Crystal	Space group	System	Theory	Cell volume per atom [Å^3/atom]	expt.
C10H8	P21/c, No. 14	at 1 GPa	r2SCAN+rVV10	8.4	C10H8 (P21/c) at ambient pressure: volume 10.22 Å³/atom (173 K, diffraction)
ZnHfO3	R-3, No. 148	at 6 GPa	r2SCAN	11.1	-
NiIn4	I41/a, No. 88	-	PET-OMat-S (machine-learned potential)	23.3	-
YAlTa2O8	P2, No. 3	-	PBEsol	11.4	-
B3 BeTe	-	-2.4% uniaxial strain along [110]	LDA	21.1	-
Fe3CoPt2	C2/m, No. 12	-	SevenNet-0 (machine-learned potential)	12.9	-
BaFeCoO6	P312	at 1.5 GPa	HSE06	13.0	-
Sn2TeSe	P-6m2, No. 187	-	PBEsol	28.9	-